First-principles data

PET-OMat-S (machine-learned potential) gives MoSeTe (P3m1) (remark: doubtful: it includes the strain energy of another functional's geometry) an energy of formation of -0.45 eV/atom.
PBEsol gives the ZnSiN2(11-20) surface (P3m1) (9.1 Å thick) a mean distance to the nearest neighbour of 1.763 Å, a distance between the film's outermost nuclei of 8.269 Å and a shortest distance between two atoms of 1.638 Å.
PET-MAD-S 1.6 (machine-learned potential) gives a neutral Hf-on-Ta antisite in HfTaNb2C4 (P4mm) (32-atom cell, from the pure elements) a defect formation energy of -0.94 eV.
PBEsol predicts that an As-for-S substitution (As(S)) (next to 4 Cd) in Cd2ZnS3 (P3m1) (1 of 12 replaced) (remark: doubtful: the moment doesn't fit the electron count, so bands are partly filled on this k-mesh) has a net spin moment of the cell of 0.556 μB and a largest spin moment on one atom of 0.150 μB.
r2SCAN gives the (010) surface of Sc3AlN4 (C2/m) (4.6 Å film) a mean distance to the nearest neighbour of 2.017 Å, a distance between the film's outermost nuclei of 3.101 Å and a shortest distance between two atoms of 1.848 Å.
mBJ predicts that neutral interstitial H (H(i)) in ordered Ga0.5Al1.5O3 (R3) (40 atoms per supercell) has a calculated widest gap near the Fermi level of 5.792 eV and a calculated gap between filled and empty levels of 0.000 eV. In the lab, Ga0.5Al1.5O3 (alloy, R-3c) shows a band gap of 7.88 eV (film, XPS energy-loss onset).
HSE06 gives the (110) surface of CdO (Fm-3m) (6.7 Å film) an ionization energy of 5.73 eV.
r2SCAN gives Cd2PI (P3m1) a lattice constant a of 4.387 Å, a lattice constant c of 7.726 Å, a density of 4.934 g/cm³, a mean distance to the nearest neighbour of 2.611 Å and a shortest distance between two atoms of 2.449 Å.
PET-OMat-S (machine-learned potential) gives LaCu2Pt3 (Cmmm) a bulk modulus of 141 GPa.
r2SCAN gives the (11-20) surface of PdTeSe (P3m1) (7.8 Å film) a mean distance to the nearest neighbour of 2.578 Å, a distance between the film's outermost nuclei of 6.362 Å and a shortest distance between two atoms of 2.544 Å.
PBEsol gives the ordered W0.5Mo0.5Si2(110) surface (Cmme) (7.8 Å thick) a work function of 4.87 eV.
r2SCAN predicts that Cu substituting for Au (5-fold site) in ThAu2Al2 (Cmme) (1 in 12) has a density of states within about 0.4 eV of the Fermi level of 0.377 states/eV per atom.
WC predicts that ordered MgSn0.5Si0.5N2 (I-4) has a hole mass (harmonic mean over directions) of 1.074 m_e.
r2SCAN+D3(BJ)-ATM predicts that K2La2ZrSn3O12 (I4mm) (remark: doubtful: the cell and its end members may not have kept one structure) has an energy of mixing from KLaSn2O6 and KLaZr2O6 in the P4/mmm structure of -10.12 meV/atom.
PBEsol predicts that a substitutional F impurity (F(C)) in cubic diamond (C) (1 of 32 replaced) has a substitution energy of 6.86 eV.
PBE predicts that the Ga3P2As(010) surface (Imm2) (17.8 Å thick) has an electron affinity of 4.12 eV.
PBEsol predicts that the (100) surface of FeVSi2 (P21) (13.7 Å film) (remark: doubtful) has a density of states within about 0.2 eV of the Fermi level of 0.982 states/eV per atom.
SevenNet-0 (machine-learned potential) gives Nb2Cr2CN (P4mm) a volume of 11.3 Å³/atom.
r2SCAN gives ScGaO3 (R3c) a volume of 10.6 Å³/atom.
r2SCAN gives As substituting for Si in C54 TiSi2 (Fddd) (under +2.4% of biaxial strain in the (001) plane, 1 in 24) (remark: doubtful: it includes the strain energy of another functional's geometry) a substitution energy of -0.22 eV.
PBEsol predicts that rock-salt GaN (Fm-3m) has a volume of 9.6 Å³/atom. Experiment gives GaN (P63mc) a volume of 11.52 Å³/atom (diffraction).
PBE gives a Cu-for-Fe substitution (Cu(Fe)) (site 3 of 3) in Fe5Co (P-3m1) (-0.8% biaxial strain in the (0001) plane (cubic {111}), 20% Cu substitution) a lattice constant a of 2.466 Å, a lattice constant c of 12.81 Å and a mean distance from the doped site to its 12 nearest neighbours of 2.530 Å.
LDA predicts that Cu2H (C2/m) has a density of states within about 0.4 eV of the Fermi level of 0.167 states/eV per atom.
r2SCAN gives a Cl-for-C substitution (Cl(C)) in TiNbCN (R3m) (25% Cl-doped) a density of states within about 0.4 eV of the Fermi level of 0.409 states/eV per atom.